Q: What does vdW-DF-cx give for an Ag substitutional in Cu in Fm-3m (12.5% Ag doping) (remark: doubtful: the k-mesh, or the interpolation on it, may be too coarse)?
A: The mean density of states in a window of roughly ±0.4 eV centred on E_F is 0.307 states/eV per atom.

Q: What does DFT (PBEsol) give for MgFeO2 (11-20) in R-3m (4.4 Å thin film)?
A: The surface energy γ is 1.8 J/m^2.

Q: What does MACE-MPA-0 (machine-learned potential) give for SiO2 in I41/amd?
A: The average volume per atom is 9 Å³ per atom.
Measurements on SiO2 (P3221) find a volume of 12.56 Å³/atom (diffraction).

Task: estimate the r2SCAN meta-GGA result for Cd4S3Te (11-20) in R-3m (3.9 Å thin film).
Answer: surface energy γ 0.4 J/m^2

Q: What does LAK give for wurtzite AlSb (remark: doubtful: it includes the strain energy of another functional's geometry)?
A: The formation enthalpy is -0.2 eV/atom.
In the lab, AlSb (F-43m) shows a formation enthalpy of -50.4 kJ/mol (298 K, tabulated standard enthalpy).

Task: estimate the HSE06 hybrid DFT result for a sheet of MgGe3O4.
Answer: theoretical band-gap energy 3.2 eV

Task: estimate the PBE+D4 result for a thin film exposing the (100) face of InGaAs2 (thickness ≈ 12 Å, indexed as {11-20} in the underlying hexagonal cell, Sb substituted for the outermost As).
Answer: electron affinity χ 3.9 eV

Task: estimate the DFT (PBEsol) result for P substituting for Si in diamond cubic Si in Fd-3m (1 in 54) (remark: doubtful).
Answer: substitutional energy 0.1 eV